Simulation summary

At the PET-MAD-S 1.6 (machine-learned potential) level, the NbCoAs (010) surface (Pnma) (5.6 Å thick) shows an E_surf of 2.18 J m⁻².

At the GGA-PBEsol level, a N_O center (site 2 of 3) in BaSn2O3 (Pca2_1) (1 of 12 replaced) (remark: doubtful) shows a total spin moment m_s of the cell of 0.497 μB and a largest single-site spin moment (m_max) of 0.078 μB.

According to PET-OMAD-S (machine-learned potential), HfTa3Si2 (Fmm2) has a cell volume per atom of 16.3 Å^3/atom.

At the PET-OMat-S (machine-learned potential) level, the LaCoBC (001) surface (P4/nmm) (7.7 Å thick) shows an E_surf of 0.70 J m⁻².

At the r²SCAN level, the AgCu3 (11-20) surface (R-3m) (6.6 Å thick) shows an E_surf of 1.31 J m⁻².

At the r²SCAN+D3(BJ) level, ZrMo2VS8 (Imm2) shows a DOS near E_F (about ±0.4 eV) of 0.184 states/eV per atom, a spin polarisation near the Fermi level of 61.06 % and a largest single-site spin moment (m_max) of 1.002 μB.

According to r²SCAN+SOC, an Ir_Pt center (next to 6 Al and 3 Zr) in ZrPtAl (P-62c) (1 of 12 replaced) has a DOS near E_F (about ±0.4 eV) of 0.480 states/eV per atom.

At the HSE level, a neutral Vac_P center (5-fold site) in Ca2Ni4ZnP3 (P-4m2) (30-atom supercell, referenced to the pure elements) (remark: doubtful: it includes the strain energy of another functional's geometry) shows a formation energy of 2.68 eV.

At the r²SCAN level, the (001) surface of Rb2SrSnTe4 (I-42m) (11.9 Å film) shows an E_surf of 0.47 J m⁻².

At the r²SCAN level, a neutral Ga vacancy (site 3 of 4) in In4Ga4As3Sb5 (P1) (32-atom cell) shows an average outward relaxation of the first-neighbor shell around the defect of -0.300 Å and a maximum host-atom displacement of 0.393 Å.

At the r²SCAN level, a Ta_Nb center (site 4 of 4) in Nb15Rh (Pm-3m) (1 of 30 replaced) shows an energy of substitution of -0.01 eV.

At the v2-sregTM level, the CaScZnGa (110) surface (F-43m) (12.2 Å thick) shows a DOS near E_F (about ±0.2 eV) of 0.526 states/eV per atom.

According to rev-vdW-DF2, a Bi_Sn center in SnGeSe3 (P-31m) (1 of 6 replaced) has an energy of substitution of -0.07 eV.

According to DFT-LDA, GaAlTe3 (Cc) has a hole effective mass (harmonic mean over directions) of 0.278 m_e.

At the HSE level, a Mn_Pd center in ZrPdSi (Pnma) (1 of 8 replaced) (remark: doubtful: the moment doesn't fit the electron count, so bands are partly filled on this k-mesh) shows a calculated electronic gap between occupied and empty levels of 0.000 eV, a total spin moment m_s of the cell of 3.5 μB and a largest single-site spin moment (m_max) of 3.843 μB.

At the DFT-LDA level, Ca2ZnN2 (I4/mmm) shows a calculated widest DOS gap near the Fermi level E_F of 0.655 eV and a calculated electronic gap between occupied and empty levels of 0.655 eV. In experiments on it, the band gap is 1.6 eV (crystalline Ca2ZnN2, powder).